DFT results

According to r²SCAN, the CsCl-type CoBe (110) surface (remark: on (110), with the saddle 0.19 eV below the gas) has a barrier to splitting gaseous H2O in r2SCAN of 0.00 eV.
According to r²SCAN, La2Ni4Ge3As (space group P4mm) has a volume of 17.3 Å³ per atom.
According to a hybrid's calculation of manganese's light (HSE06 ΔSCF on r2SCAN+U's structure, scaled to measurement), orthorhombic MgGa2SiN4 (space group Pmn2_1) has an energy of Mn²⁺'s emission of 2.104 eV.
At the the study of doping limits (r2SCAN, against HSE06's band edges) level, cubic Mg6GeO8 (space group Fm-3m) shows a n-type doping limit below the conduction-band bottom of 1.33 eV and a p-type doping limit above the valence-band top of 2.12 eV.
At the r2SCAN+rVV10 level, tetragonal Ag2ZnSiTe4 (space group I-42m) shows a density of 5.78 g/cm³, an energy above competing phases of 34 meV/atom and a cohesive energy of 3.02 eV/atom.
According to r²SCAN, rhombohedral GeVO2 (space group R-3m) has a volume of 11.9 Å³ per atom.
At the r²SCAN level, orthorhombic TlY6S4 (space group Cmcm) shows a volume of 23.6 Å³ per atom.
According to r²SCAN, the hexagonal Zr6NiGa2 (21-30) surface (space group P-62m) has a surface energy of 1.84 J/m².
At the r²SCAN level, H at an interstitial site (H_i) in tetragonal Tb4Pb2C (space group I4/mmm) (remark: in a cell of 14 atoms) shows a binding energy of one added H atom of -0.26 eV and a volume that one added H atom takes up of 2.5 Å³.
At the r²SCAN level, the tetragonal Pd2AgAl (102) surface (space group P4/mmm) shows a work function of 4.72 eV.
At the first-order quasi-harmonic phonons in HSE06 (with r2SCAN's k-mesh correction) level, tetragonal In3AlP4 (space group I-42m) shows a volume at 300 K with vibrations by HSE06 of 24.38 Å³ per atom and a share of the positive part of the expansion at 300 K that modes with a negative Grüneisen parameter cancel, by HSE06 of 14 %.
According to HSE06, tetragonal Sr2ZnN2 (space group I4/mmm) has an energy of formation of -0.53 eV per atom.
At the r2SCAN0 level, Ba7Sr8Sn(O2)16 (space group P1) shows a volume of 15.6 Å³ per atom.
According to the study of a defect (r2SCAN, against HSE06's band edges), Cr on the Ti site (Cr_Ti) in brookite (TiO2) has a defect's formation energy in mid-gap, under the growth that favours it of 0.47 eV and a defect's formation energy in mid-gap on its cheapest site, under the growth that favours it of 0.47 eV.
According to r²SCAN, the orthorhombic SrLaGa3O7 (110) surface (space group Cmm2) has a surface energy of 1.53 J/m².
According to r²SCAN, Zr5CN4 (space group R-3m) has an energy of formation of -1.77 eV per atom.